Dion–Jacobson layered perovskite CsBa2Nb3O10: theory against experiment

Lattice constant a. Calculations give 3.977 Å with r2SCAN meta-GGA. Measurements give 3.977 Å (neutron powder diffraction).

Band gap. Calculations give 3.60 eV with DD-r2SCANH with spin-orbit coupling, 3.31 eV with evGW0, 3.22 eV with an optimally tuned hybrid with spin-orbit coupling, 2.77 eV with HSE06 hybrid DFT, 1.56 eV with DFT (PBE) and 1.89 eV with r2SCAN meta-GGA. Measurements give 3.25 eV (optical gap, with about 10% of Ba₃Nb₅O₁₅ in the sample, at an unstated temperature, by diffuse reflectance, on a powder).

Volume. Calculations give 15.55 Å³/atom with HSE06 hybrid DFT, 16 Å³/atom with DFT (PBE) and 15.6 Å³/atom with r2SCAN meta-GGA. In the lab it is 15.40 Å³/atom (diffraction).